O3TiY in Cc, for T = 300 K | r2SCAN+U | median mean free path of heat-carrying phonons: 58 nm | thermal-conductivity-weighted median phonon group velocity: 3.8 km/s | median τph (heat carriers): 12 ps
AgAsO6Te in P-31c, for T = 600 K | r2SCAN meta-GGA | lattice thermal conductivity along the a axis: 3.0 W m-1 K-1 | lattice contribution to the b-axis thermal conductivity: 3.0 W m-1 K-1 | lattice thermal conductivity along the c axis: 0.62 W m-1 K-1
FeLaO6SnSr in Pc | r2SCAN+U | max. phonon frequency: 703 cm^-1 | highest long-wavelength LO phonon frequency ωLO: 703 cm^-1 | average phonon frequency ⟨ω⟩: 308 cm^-1 | Debye temperature from the mean phonon frequency: 590 K | largest gap in the phonon spectrum: 58 cm^-1 | phonon zero-point energy EZP: 57.2 meV atom⁻¹
ordered AlSb0.5As0.5 in I-42d | r2SCAN+rVV10 | specific heat capacity at constant volume cV (T = 298 K): 0.356 kJ/(kg K)
InCrF4 in C2/c, at 300 K | r2SCAN+U | lattice thermal conductivity along the a axis: 0.83 W m-1 K-1 | lattice contribution to the b-axis thermal conductivity: 1.8 W m-1 K-1 | lattice thermal conductivity along the c axis: 2.2 W m-1 K-1
O5Sc2SeSr3 in P4/mmm | r2SCAN meta-GGA (remark: without LO-TO splitting) | maximum zone-center phonon frequency (no LO-TO splitting): 744 cm^-1
N6ScW2Y in C2/c, electrons in the conduction band | r2SCAN + spin-orbit coupling | Seebeck coefficient at 900 K and a carrier concentration of 1e+18 cm⁻³: -722 μV K⁻¹ | Seebeck coefficient at 900 K and a carrier concentration of 1e+19 cm⁻³: -523 μV K⁻¹ | Seebeck coefficient at 900 K and a carrier concentration of 1e+20 cm⁻³: -327 μV K⁻¹ | Seebeck coefficient at 900 K and a carrier concentration of 1e+21 cm⁻³: -142 μV K⁻¹
ordered In0.25Al0.75P in P-43m | r2SCAN meta-GGA | main Raman peak position: 351 cm^-1 | percent area of the most intense Raman band: 48 | absolute Raman scattering efficiency of the strongest line: 770 ×10⁻⁹ per cm per sr | spectrally integrated Raman efficiency (all bands): 1600 ×10⁻⁹ per cm per sr | isotropic average of the electronic dielectric tensor: 7.85
KTl in P6_3/mmc, holes | r2SCAN + spin-orbit coupling (remark: The undoped crystal's own electrons and holes change the coefficient by 10 μV/K or more up to 10²⁰ per cm³ at 300 K, up to 10²⁰ at 600 K and up to 10²⁰ at 900 K, and the second set's often at heavier doping and lower temperature too. Those values, of which some even have their sign reversed, hang on the overlap, and on giving electrons and holes the same relaxation time. r2SCAN can close a real gap. HSE06 gives these bands no gap) | max. power factor/τ (T = 300 K): 12 ×10¹⁰ W/(m K² s) | max. power factor/τ (T = 600 K): 27 ×10¹⁰ W/(m K² s) | max. power factor/τ (T = 900 K): 48 ×10¹⁰ W/(m K² s)
hexagonal FeInO3 in P63/mmc, at 600 K | r2SCAN+U | single-grain lattice thermal conductivity κl (a axis, 100 nm grain): 7.0 W m-1 K-1 | lattice thermal conductivity κL of an individual 100 nm crystallite along the b axis: 7.0 W m-1 K-1 | lattice thermal conductivity κL of an individual 100 nm crystallite along the c axis: 5.2 W m-1 K-1
SrFe2(SeO3)4 in P2/m | r2SCAN+U and HSE06 | vibrational frequency with the highest IR intensity: 634 cm^-1 | integrated IR intensity (strongest peak): 3157 km/mol | total infrared absorption intensity: 14935 km/mol | highest infrared-active longitudinal optical mode frequency: 886 cm^-1
CaIrSn2 in Cmcm | r2SCAN meta-GGA | resistivity at room temperature with current parallel to a: 16 μΩ-cm | resistivity ρb at room temperature: 35 μΩ-cm | c-axis resistivity at room temperature: 21 μΩ-cm
Bi2Ca3O7 in Cmc2_1 | r2SCAN meta-GGA | N(EF) including spin-orbit coupling: 0.20 per eV per atom
AlGaO3 in R32 | r2SCAN meta-GGA | max. phonon frequency: 812 cm^-1 | highest long-wavelength LO phonon frequency ωLO: 812 cm^-1 | average phonon frequency ⟨ω⟩: 442 cm^-1 | Debye temperature from the mean phonon frequency: 848 K | largest gap in the phonon spectrum: 0 cm^-1 | phonon zero-point energy EZP: 82.2 meV atom⁻¹
layered perovskite LaNaO4Ti | r2SCAN meta-GGA | √⟨u_c²⟩ of O at 298 K: 0.101 Å | root mean square atomic displacement (O, ⊥ c, 298 K): 0.104 Å
C5H11KO8S in P2_1 | r2SCAN and r2SCAN+rVV10 | highest infrared-active longitudinal optical mode frequency: 3630 cm^-1
yttrium cyanamide (Y2(CN2)3) in C2/m | r2SCAN meta-GGA | hole Fröhlich mass: 2.5 m_e | Frohlich mass (electron): 1.3 m_e
ordered Mg0.5Cd0.5Se in R3m | r2SCAN+rVV10 and r2SCAN | largest longitudinal piezoelectric stress constant: 0.29 C/m² | longitudinal piezoelectric d constant maximised over direction: 6.1 pC/N | max. shear d coefficient: 10.3 pC/N | magnitude of dh: 0.2 pC/N | piezoelectric voltage constant g33 maximized over crystal orientation: 84.7 mV m/N | maximum thickness-mode electromechanical coupling coefficient k_t²: 1.4 %
BeF2 in P6222, electrons | r2SCAN + spin-orbit coupling | Seebeck coefficient at 600 K and a carrier concentration of 1e+18 cm⁻³: -532 μV K⁻¹ | Seebeck coefficient at 600 K and a carrier concentration of 1e+19 cm⁻³: -335 μV K⁻¹ | Seebeck coefficient at 600 K and a carrier concentration of 1e+20 cm⁻³: -152 μV K⁻¹
GaRhY in Pnma | r2SCAN meta-GGA (remark: without LO-TO splitting) | maximum zone-center phonon frequency (no LO-TO splitting): 202 cm^-1
Co2Ge2La in I4/mmm | r2SCAN meta-GGA | max. phonon frequency: 268 cm^-1 | average phonon frequency ⟨ω⟩: 169 cm^-1 | Debye temperature from the mean phonon frequency: 324 K | largest gap in the phonon spectrum: 0 cm^-1 | phonon zero-point energy EZP: 31.4 meV atom⁻¹ | specific heat capacity at constant volume cV (T = 298 K): 0.291 kJ/(kg K); vs experiment: Debye temperature 370 K (single crystal, calorimetric, relaxation calorimetry)
Ba2Cu2O5 in Pna2_1 | HSE06 hybrid DFT | electronic contribution to the dielectric constant: 4.28 | RI: 2.07 | refractive index anisotropy (Δn): 0.480 | electronic zero-frequency reflectivity R(0): 0.121 | clamped-ion polarisability: 18.9 Å³ per formula unit
CdCu2In2Se5 in Cm | r2SCAN + spin-orbit coupling (remark: The undoped crystal's own electrons and holes change the coefficient by 10 μV/K or more up to 10¹⁹ per cm³ at 300 K, up to 10²⁰ at 600 K and up to 10²⁰ at 900 K, and the second set's often at heavier doping and lower temperature too. Those values, of which some even have their sign reversed, hang on the gap, and on giving electrons and holes the same relaxation time. r2SCAN can close a real gap. HSE06 gives these bands a gap of 0.58 eV) | Seebeck coefficient α without doping (third most conductive axis, T = 300 K): -107 μV K⁻¹ | Seebeck coefficient α without doping (third most conductive axis, T = 600 K): -117 μV K⁻¹ | Seebeck coefficient α without doping (third most conductive axis, T = 900 K): -118 μV K⁻¹
magnesium telluride (MgTe) in R3m | r2SCAN and r2SCAN+rVV10 | largest linear electro-optic coefficient: 0.93 pm/V | max. electro-optic FOM (n³r): 10.4 pm/V | maximum electro-optic figure of merit n³r/ε (ε along the field): 1.41 pm/V